HSE06 gives tetragonal ZrTi5C6 [P4/mmm] (remark: doubtful: it includes the strain energy of another functional's geometry) a ΔH_f of -0.97 eV/atom.
r2SCAN+D3(BJ) gives cubic Ag3Pd [Pm-3m] a ΔH_f of -0.08 eV/atom.
LDA gives K2NaSc3Se6 [Cm] (remark: doubtful: it includes the strain energy of another functional's geometry) a ΔH_f of -1.62 eV/atom.
r2SCAN+D3(BJ) predicts that orthorhombic MgZn2Se3 [Cmc21] (remark: doubtful: it includes the strain energy of another functional's geometry) has a ΔH_f of -1.03 eV/atom.
PBEsol gives tetragonal SrNiSnN [P4/nmm] a ΔH_f of -0.45 eV/atom.
r2SCAN predicts that orthorhombic PtRh2Al4 [Cmmm] has a ΔH_f of -1.03 eV/atom.
r2SCAN predicts that monoclinic TiAl [Cm] has a ΔH_f of -0.35 eV/atom. In the lab, TiAl (P4/mmm) shows a formation enthalpy of -72.7 kJ/mol.
r2SCAN+SOC gives CaPtAuIn [R3m] a ΔH_f of -0.68 eV/atom.
HSE06 gives Ga3BP3Sb [Amm2] a ΔH_f of -0.28 eV/atom.
r2SCAN predicts that rhombohedral Sr2CuSi [R3m] has a ΔH_f of -0.35 eV/atom.
HSE06 predicts that trigonal GeVAsO6 [P312] has a ΔH_f of -1.49 eV/atom.
vdW-DF predicts that monoclinic Cu2MnGeSe3Te [Cm] (remark: doubtful: it includes the strain energy of another functional's geometry) has a ΔH_f of -0.18 eV/atom.